Computed values

Within DFT (PBEsol), rhombohedral Ce2Rh [R-3m] is found to have an elastic constant C44 of 18.10 GPa.
monoclinic Ag2Ga2TeS3 [C2] was studied in HSE12s, where its computed smallest direct gap equals 2.043 eV.
monoclinic MgZn4Se3Te2 [Cm] (biaxially strained by +2% in the (001) plane, cell otherwise fixed) was studied in r2SCAN meta-GGA (remark: without LO-TO splitting), where its highest zone-center phonon equals 277 cm-1.
orthorhombic IrGa2 [Immm] was studied in r2SCAN meta-GGA, where its volume equals 14 Å³/atom. Experimentally, IrGa2 (Cmcm) has a volume of 15.32 Å³/atom (diffraction).
Within SevenNet-0 (machine-learned potential), tetragonal ScAu2NiB [P4/mmm] (remark: without LO-TO splitting) is found to have a highest zone-center phonon of 593 cm-1.
monoclinic Ba2LaNbO6 [C2/m] was studied in AM05 (remark: without LO-TO splitting), where its highest zone-center phonon equals 756 cm-1.
trigonal LiInGeF6 [P312] was studied in PET-MAD-S 1.6 (machine-learned potential), where its shear modulus (Hill average) equals 11.51 GPa, its Young's modulus (Hill average) equals 30.70 GPa, its elastic constant C11 equals 49.56 GPa, its elastic constant C12 equals 22.14 GPa, its elastic constant C13 equals 19.85 GPa and its elastic constant C33 equals 53.48 GPa.
Zr4CN3 [I4/mmm] was studied in OFR2, where its density of states within about 0.2 eV of the Fermi level equals 0.291 states/eV per atom.